Within DFT (PBEsol), a substitutional Zr impurity at the Hf site in PdHf2 (I4/mmm) (x_Zr = 5.56%) is found to have a DOS within ~0.4 eV of EF of 0.645 states/eV per atom.
The (100) facet of ZrHfSi4 (Pmma) (thickness t = 3.7 Å) was studied in DFT (PBE), where its E_surf equals 1.56 J/m².
Within r2SCAN meta-GGA, LuKS2 (R-3m) is found to have a ΔEf of -2.15 eV atom⁻¹.
Within r2SCAN meta-GGA, the (0001) facet of rhombohedral Bi (R-3m) (thickness t = 7.8 Å) is found to have an average nearest-neighbour interatomic distance of 3.074 Å, a slab thickness d between the centres of the outermost atoms of 5.837 Å and a shortest interatomic distance d_min of 3.074 Å.
MgZn5O6 (R3) was studied in DFT (PBE), where its a-axis lattice constant equals 5.694 Å and its unit-cell parameter c equals 15.86 Å.
A neutral native N interstitial in Al2Ga3InN6 (P3m1) (36-atom simulation cell) was studied in DFT (PBE), where its total magnetization of the cell equals 1 μB and its max. atomic spin moment ms equals 0.409 μB.
A substitutional N impurity at the C site (site 2 of 8) in TaSi3C4 (P3m1) (x_N = 4.17%) was studied in DFT (PBE) (remark: doubtful: the average over energy may be far from the value at the Fermi level itself, and can even change the other way), where its DOS within ~0.4 eV of EF equals 0.155 states/eV per atom.
The (11-20) facet of 211 MAX phase AlNb2C (thickness t = 6.2 Å) was studied in DFT (PBE), where its E_surf equals 2.57 J/m².
C54 TiSi2 was studied in DFT-LDA, where its V/N equals 13.6 Å³/atom. In experiments on it, the volume is 14.14 Å³/atom (diffraction).
SnZrS4 (I-4m2) was studied in DFT (PBEsol), where its calculated band-gap energy equals 0.78 eV.
The (110) facet of AlAs (thickness t = 8.1 Å) was studied in PBE+D3(BJ), where its E_surf equals 0.95 J/m².
The (110) surface of rock-salt LiCl (Fm-3m) (9.1 Å film) was studied in PBE+D3(BJ) (remark: doubtful: it includes the strain energy of another functional's geometry), where its E_surf equals 0.53 J/m².
CrGe2S3 (Immm) was studied in PET-OMat-S (machine-learned potential), where its max. Γ phonon freq. (computed cell) equals 242.5 cm^-1.
Ga substituting for Zn in ilmenite-type ZnGeO3 (R-3) (1 in 8) was studied in DFT (PBE), where its ΔE_sub equals 0.71 eV.
The (110) facet of C1b MnNiSb (thickness t = 8.2 Å) was studied in DFT-LDA (remark: doubtful: the average over energy may be far from the value at the Fermi level itself, and can even change the other way), where its spin polarization P close to the Fermi level equals 48.61 %.
The (11-20) facet of PtK2C2 (P-3m1) (thickness t = 7.6 Å) was studied in DFT (PBEsol), where its E_surf equals 0.43 J/m².
Within PBE0@PBE, a neutral missing S atom (site 1 of 4) in W3S4Se2 (P3m1) (36-atom simulation cell) is found to have a calculated widest DOS gap near the Fermi level EF of 1.456 eV and a calculated energy gap between occupied and unoccupied states of 1.456 eV.
The (10-10) facet of InScN2 (R-3m) (thickness t = 5.6 Å) was studied in PET-OMat-S (machine-learned potential), where its E_surf equals 2.22 J/m².
Within PET-OMat-S (machine-learned potential), a substitutional Te impurity at the Sb site in GaSb (I-4m2) ((001)-oriented, in-plane biaxial strain of +3%, 1 of 16 sites doped) is found to have a ΔE_sub of -0.14 eV.
The (11-20) surface of InGa4Sb5 (R3m) (4.4 Å film) was studied in DFT (PBEsol), where its E_surf equals 0.43 J/m².
Within DFT-LDA, B32 ZnLi is found to have a DOS within ~0.4 eV of EF of 0.290 states/eV per atom.
Within rSCAN, a sheet of BN (Fmm2) (1 layer) is found to have an E_vac − E_CBM of 0.88 eV. Experimentally, BN (cubic, F-43m) has an electron affinity of -0.3 eV.
Within r2SCAN meta-GGA, a freestanding sheet of CrTa3Se8 is found to have an electron work function of 4.80 eV.
Within r2SCAN meta-GGA, Mn substituting for Sn in SnGe (P3m1) (1 in 18) (remark: doubtful: the moment doesn't fit the electron count, so bands are partly filled on this k-mesh) is found to have a total magnetization of the cell of 3.75 μB and a max. atomic spin moment ms of 3.861 μB.
Within PBE0@PBE, WMoSe2Te2 (Pm) is found to have a calculated minimum vertical band gap of 2.185 eV.
Within DFT (PBEsol), neutral antisite Al on the P sublattice (site 4 of 6) in AlGaP2 (P3m1) (36-atom simulation cell) (remark: doubtful) is found to have a total magnetization of the cell of 0.122 μB and a max. atomic spin moment ms of 0.012 μB.
Within revPBE+D3(BJ), a neutral F interstitial in LiBaF3 (Pm-3m) (40-atom cell, from the pure elements) (remark: doubtful: it includes the strain energy of another functional's geometry) is found to have an E_form of 1.85 eV.
Within DFT (PBE), Cu3InO2 (P2) (remark: doubtful) is found to have a ΔEf of -0.40 eV atom⁻¹.
Within DFT (PBE), a substitutional As impurity at the Te site (next to 3 Mo) in MoWSe3Te (P3m1) (substituted fraction x = 1/6) (remark: doubtful: it includes the strain energy of another functional's geometry) is found to have a ΔE_sub of 0.47 eV.
BiSbSn2O7 (Imma) was studied in LAK, where its electron effective mass equals 0.41 mₑ.
Within DFT (PBE), HfSnW2O10 (Cm) (remark: doubtful) is found to have an electron effective mass of 0.61 mₑ.
Within DFT (PBEsol), a neutral missing Nb atom in ilmenite NbLiO3 (40-atom simulation cell) is found to have a total magnetization of the cell of 5 μB and a max. atomic spin moment ms of 0.808 μB.